Computed values

Q: What does DFT-HSE06 give for chalcopyrite-type ZnSnSb2?
A: The volume is 31.7 Å³/atom.

Q: What does HSE03 give for In3Sb2 (space group P-3m1) (remark: without LO-TO splitting)?
A: The top optical phonon is 131 cm-1.

Q: What does PBE0-1/3 give for Na2InGaSe4 (space group I-4) (at 0.5 GPa)?
A: The volume is 27.9 Å³/atom.

Task: estimate the SCAN+rVV10 result for FeRhCoSi (space group No. 216) (+2% uniaxial strain along [001], other dimensions held).
Answer: net moment 1.39 μB/atom

Q: What does HSE06+D3(BJ) give for 1T-HfS2 (space group No. 164) (+3.6% uniaxial strain along [1-100])?
A: The theoretical smallest direct gap is 2.551 eV.

Q: What does DFT-r2SCAN give for Mg4CdZnO6 (space group P-3m1)?
A: The volume is 10.0 Å³/atom.

Q: What does DFT-r2SCAN give for Ta2Co3Cu (space group R-3m) (+6.75% shear strain between [0001] and [1-100])?
A: The density of states within about 0.2 eV of the Fermi level is 0.924 states/eV per atom, the energy relative to the unstrained cell is 19.58 meV/atom and the shear stress is 7.517 GPa.

Task: estimate the SevenNet-l3i5 (machine-learned potential) result for Hg2OS (space group No. 8).
Answer: bulk modulus 67 GPa

Task: estimate the DFT-r2SCAN result for AgCuZnGeS4 (space group No. 82).
Answer: lowest optical phonon at the zone centre (negative if imaginary) 57.82 cm⁻¹

Task: estimate the PET-OMat-S (machine-learned potential) result for SrCaSi (space group No. 131).
Answer: bulk modulus 32 GPa

Q: What does DFT-PBEsol give for L10 TiIr?
A: The bulk modulus is 250 GPa.

Q: What does DFT-r2SCAN give for GaPbIO6 (space group No. 149)?
A: The theoretical band gap is 2.32 eV.

Task: estimate the PET-OMat-S (machine-learned potential) result for TaPt2Ag (space group No. 139).
Answer: energy of formation -0.40 eV/atom

Q: What does SCAN+rVV10 give for HfAuZnIn (space group No. 216)?
A: The density of states within about 0.2 eV of the Fermi level is 0.286 states/eV per atom.

Q: What does DFT-PBEsol give for K3CdH5 (space group No. 140)?
A: The bulk modulus is 17 GPa.

Task: estimate the PET-OMat-S (machine-learned potential) result for Mn9Co2Pt (space group No. 164).
Answer: energy of formation -0.11 eV/atom

Q: What does PBEsol+DMFT give for beta-Nb2C (space group P-31m)?
A: The largest lasting moment of a d shell in the paramagnet is 0.090 μB, the largest instantaneous moment of a d shell is 1.691 μB and the mass enhancement of the quasiparticles is 1.087.

Q: What does DFT-PBEsol give for scrutinyite (PbO2) (remark: without LO-TO splitting)?
A: The top optical phonon is 597 cm-1.
Experimentally, PbO2 (P42/mnm) has a highest zone-centre phonon of 653 cm⁻¹ (Raman).

Q: What does DFT-HSE06 give for Mo3B4 (space group No. 71) (on the lattice of Ta3B4)?
A: The density of states within about 0.2 eV of the Fermi level is 0.394 states/eV per atom.

Q: What does DFT-r2SCAN give for ordered Mg0.5Hg0.5SnP2 (space group No. 82)?
A: The mean electron mass is 0.09 m_e.

Task: estimate the PET-MAD-S 1.6 (machine-learned potential) result for Zr2Ag3 (space group No. 129) (+2% biaxial strain in the (100) plane, other dimensions held).
Answer: energy relative to the unstrained cell 10.39 meV/atom and mean in-plane stress, positive in tension 4.012 GPa

Task: estimate the mBEEF result for ZrSi3C4 (space group P-4m2) (remark: doubtful).
Answer: mean electron mass 0.52 m_e

Task: estimate the DFT-PBEsol result for ordered In0.5Ga0.5P0.25Sb0.25As0.5 (space group No. 6) (remark: without LO-TO splitting).
Answer: top optical phonon 311 cm-1

Task: estimate the PET-MAD-S 1.6 (machine-learned potential) result for AlB2-type TaB2 (-1.2% biaxial strain in the (10-10) plane).
Answer: volume 9.0 Å³/atom
In the lab, unstrained TaB2 (P6/mmm) shows a volume of 8.81 Å³/atom (diffraction).

Task: estimate the WC result for Pt3Al (space group Pm-3m) (-0.8% biaxial strain in the (110) plane).
Answer: density of states within about 0.2 eV of the Fermi level 0.657 states/eV per atom and mean Fermi velocity 3.873 10⁵ m/s

Task: estimate the PET-OMat-S (machine-learned potential) result for Ga2Al2N3P (space group No. 35).
Answer: energy of formation -0.64 eV/atom

Task: estimate the DFT-HSE06 result for MgCd2Sb2 (space group No. 164) (remark: doubtful: it includes the strain energy of another functional's geometry).
Answer: energy of formation -0.19 eV/atom

Task: estimate the DFT-HSE06 result for TaW3 (space group No. 71) (+1% biaxial strain in the (001) plane).
Answer: volume 16.4 Å³/atom

Q: What does DFT-PBEsol give for BaMgHfSe4 (space group No. 125)?
A: The volume is 30.9 Å³/atom.

Q: What does DFT-r2SCAN give for IrAgCuAl (space group F-43m)?
A: The energy of formation is -0.22 eV/atom.

Q: What does r2SCAN-L give for Pb2HgSe2Te (space group No. 164)?
A: The theoretical smallest direct gap is 0.946 eV.

Task: estimate the r2SCAN+rVV10 result for Ba3Mn2O5 (space group No. 71) (remark: not the ground state).
Answer: net moment 0.68 μB/atom